| Formula | Symmetry | Case | Theory | Remark | Result | observed |
|---|---|---|---|---|---|---|
| MgIrZn2 | I4/mmm | Ru substituting for Ir, 1 in 9 | HSE06 | - | D(E) averaged from about 0.4 eV below to about 0.4 eV above EF 0.297 states/eV per atom | - |
| Al3B2As5 | Imm2 | (100) surface, 5.6 Å film | r2SCAN | - | ionization potential (IP) 5.41 eV | - |
| AmCl3 | P63/m | (0001) surface, 6.2 Å film | r2SCAN | - | ionization potential (IP) 6.35 eV | - |
| yttrium aluminum garnet (Y3Al5O12) | - | yttrium-site scandium (ScY), 1/12 substitution | DD-RSH-CAM | - | calculated largest spacing between adjacent energy levels near the Fermi level 8.233 eV; calculated E_gap (HOMO-LUMO) 8.233 eV | undoped Y3Al5O12 (Ia-3d): optical gap 6.9 eV (295 K, host exciton peak) |
| L12 TiPd3 | - | palladium-site cobalt (CoPd), 1/24 substitution | r²SCAN+rVV10 | doubtful | D(E) averaged from about 0.4 eV below to about 0.4 eV above EF 0.290 states/eV per atom | - |
| Zn2Mo3O8 | #186 | - | HSE06 | doubtful: this method may have relaxed the cell to another structure than the given one | calculated largest spacing between adjacent energy levels near the Fermi level 1.758 eV; calculated E_gap (HOMO-LUMO) 1.758 eV | band gap 1.9 eV |
| Rb2KAu3Bi2 | R-3m | neutral Bi interstitial, 32-atom cell, from the pure elements | vdW-DF2 | doubtful: it includes the strain energy of another functional's geometry | ΔEf 2.20 eV | - |
| Pb4S3Se | #47 | - | rVV10 | - | a-axis lattice constant 4.300 Å; b 6.088 Å; c 8.605 Å | - |
| BaAu2Ga2 | #129 | gallium-site indium (InGa) (4-fold site), 1/16 substitution | BEEF-vdW | doubtful | substitution energy E_sub 0.10 eV | - |
| HfSeHBr | #160 | nanosheet, 3L | MACE-MPA-0+D3(BJ) (machine-learned potential) | - | energy of cleavage 0.40 J/m2 | - |
| YAlO3 | - | (010)-oriented film, ca. 11 Å thick, in the ordered crystal's own setting, outermost O sites occupied by Se | vdW-DF3-opt1 | - | ionization potential (IP) 5.55 eV | - |
| Ca3Cu2Mn2Sb4 | #164 | neutral antimony vacancy (VSb) (3-fold site), supercell size: 33 atoms | PBEsol+DMFT | - | largest persistent d-electron local moment in the paramagnet 3.842 μ_B; maximum instantaneous local moment of a d shell 3.935 μ_B | - |
| SrMnRhGe2 | #119 | (100)-oriented surface, 4.1 Å thin film | r2SCAN | - | magnetization M 0.80 μB/atom | - |
| Magnéli phase Ti6O11 | - | oxygen-site phosphorus (PO) (site 1 of 11), 1/22 substitution | r2SCAN | - | substitution energy E_sub 6.68 eV | - |
| HfZr2TiSi4O16 | P-4m2 | - | MN15-L | - | median energy of optical excitations 10.03 eV | - |
| V3B4 | #12 | - | r2SCAN | - | D(E) averaged from about 0.4 eV below to about 0.4 eV above EF 0.379 states/eV per atom | - |